DFT results

Within GLLB-SC, monoclinic Cd4TeSSe2 (space group Cm) is found to have a calculated band gap E_g of 1.03 eV. The (11-20) surface of PbSnSSe (space group R3m) (10.5 Å film) was studied in DFT-PBEsol, where its calculated band gap E_g equals 0.41 eV. Within HSE06@PBE, rhombohedral bismuth telluride (space group R-3m) is found to have a calculated band gap E_g of 0.54 eV. Experimentally, Bi2Te3 (R-3m) has a band gap of 0.13 eV (trigonal). Within DFT-PBEsol, the (0001) surface plane of ilmenite-type zinc metastannate (9.4 Å thick layer) is found to have a calculated band gap E_g of 2.11 eV. Measurements on bulk ZnSnO3 (R-3) find an optical gap of 3.7 eV (at an unstated temperature, by optical absorption).